Calculated properties

Compound	Symmetry	Case	Theory	Result	experiment
orthorhombic Y3GaS6	Cmc2_1	-	DD-RSH-CAM	calculated widest gap near the Fermi level 3.509 eV; calculated gap between filled and empty levels 3.509 eV	band gap = 2.88 eV (powder, optical absorption edge)
cubic Sc2O3	-	Sn at the Sc position (site 2 of 2), 1 of 16 replaced	HSE06	calculated widest gap near the Fermi level 3.767 eV; calculated gap between filled and empty levels 1.111 eV; net spin moment of the cell 1 μB; largest spin moment on one atom 0.234 μB	undoped Sc2O3 (cubic, Ia-3): band gap = 6.0 eV
tetragonal HgAt2	P4_2/nmc	In at the Hg position, 1 of 8 replaced	HSE06+D3(BJ)	calculated widest gap near the Fermi level 0.931 eV; calculated gap between filled and empty levels 0.000 eV	-
rhombohedral YSc2GaN4	R3m	neutral antisite Y on the Ga sublattice (site 2 of 2), 48-atom simulation cell	r2SCAN+D3(BJ)	calculated widest gap near the Fermi level 0.643 eV; calculated gap between filled and empty levels 0.643 eV	-
YSc7N8	P4/mmm	-	HSE06	calculated widest gap near the Fermi level 0.879 eV; calculated gap between filled and empty levels 0.879 eV	-
rhombohedral InAl3P3Sb	R3m	-	HSE06	calculated widest gap near the Fermi level 1.128 eV; calculated gap between filled and empty levels 1.128 eV	-
orthorhombic Sn3GeO8	Pmmm	-	LAK	calculated widest gap near the Fermi level 1.935 eV; calculated gap between filled and empty levels 1.935 eV	-
rhombohedral Cd2HgSe3	R3	-	SCAN0	calculated widest gap near the Fermi level 1.645 eV; calculated gap between filled and empty levels 1.645 eV	-